Computed values

Crystal, Space group, System, experiment, Theory, Remark, V/N [A^3/atom]
tetragonal Na2HgO2, I4/mmm, -1% axial strain in the [100] direction, unstrained Na2HgO2 (I4/mmm): volume = 15.58 Å³/atom (diffraction), GGA-PBEsol, -, 15.3
cubic diplatinum silicide, Fm-3m, -, Pt2Si (I4/mmm): volume = 15.49 Å³/atom (diffraction), SCAN+rVV10, -, 14.8
tetragonal AlBAs2, P-4m2, -, -, PBEsol+D3(BJ), -, 17.5
monoclinic Y6NiPdAg4, C2/m, -, -, HSE06 hybrid DFT, -, 22.9
SnPbScI7, Cm, -, -, PET-OMAD-S (machine-learned potential), -, 37.8
tetragonal CaZr2Pt2, I4/mmm, -, -, HSE06 hybrid DFT, -, 23.0
WIr2Ga, P4/mmm, -, -, GGA-PBEsol, -, 14.2
Y4AuZn, P4/mmm, -, -, GGA-PBEsol, -, 25.5
trigonal SrYPt2Zn2, P-3m1, -, -, HSE06 hybrid DFT, -, 22.3
tetragonal La5ScIn2N2, I4/mmm, -, -, r²SCAN+SOC, -, 25.5
monoclinic MgFe2O3, C2/m, under an applied pressure of 3 GPa, -, r²SCAN+rVV10, not the ground state, 9.4
rhombohedral Pb3SiO6, R-3, -, -, GGA-PBEsol, -, 12.5
trigonal Sn6SiC, P3m1, +1.5% biaxial strain parallel to (0001), -, r2SCAN meta-GGA, -, 29.0
YSc3O8, Cm, -0.8% biaxial strain in the (010) plane, -, r2SCAN meta-GGA, -, 11.1
cubic Pt2CuAs, Fm-3m, -, -, HISS+SOC, -, 14.5
tetragonal Ge3Si5, P-4m2, +3.6% biaxial strain parallel to (110), -, rev-vdW-DF2, -, 22.4
trigonal SbGa3P4, P3m1, -, -, PET-OMat-S (machine-learned potential), -, 23.2
In2Ga2AsSbP2, Pm, -, -, r²SCAN+SOC, -, 25.6
trigonal Ba2ZnF6, P-3m1, -1.5% axial strain in the [0001] direction, -, DFT-LDA, -, 13.4
tetragonal Sr4ZnMg, P4/mmm, -, -, HSE12s, -, 41.4
monoclinic Mg2SiGeO6, C2/m, -, -, rigid-ion Morse (force field), -, 9.1
tetragonal BaAg2O2, I41/amd, -, -, vdW-DF-cx, -, 18.0
tetragonal Cu2GaBSe4, I-4, -, -, r2SCAN meta-GGA, -, 19.3
rhombohedral B4PAsSb2, R3m, -1% axial strain in the [11-20] direction, -, GGA-PBEsol, -, 15.0
MgCd2O3, Cc, -, -, r2SCAN meta-GGA, -, 14.6
Cu2SbTe, Amm2, -, -, GGA-PBEsol, -, 20.3
triclinic Al6N2P2SbAs, P1, -, -, GGA-PBEsol, doubtful: it relaxed to a cell whose proportions differ from the given one's by over 8%, 17.7
tetragonal ScPd2Cu, I4/mmm, -, -, PET-OMat-S (machine-learned potential), -, 15.5
cubic PdGeTe, F-43m, -, -, SevenNet-l3i5 (machine-learned potential), -, 22.7
orthorhombic BaCaAu4Si4, Cmmm, -, -, HSE06 hybrid DFT, -, 20.1
BeO, F-43m, -, BeO (P63mc): volume = 6.90 Å³/atom (diffraction), r2SCAN meta-GGA, -, 6.9
rhombohedral HgZn3SeTe3, R3m, under an applied pressure of 3 GPa, -, vdW-DF2, -, 30.3